Li2O (space group Fm-3m), +3.6% biaxial strain in the (110) plane
functional: PBE+D3
energy relative to the unstrained cell: 11.67 meV/atom
mean in-plane stress, positive in tension: 5.946 GPa

L12 Ni3Mn (space group Pm-3m)
functional: DFT-PBEsol
volume: 11 Å³/atom
observed: volume 11.60 Å³/atom (diffraction)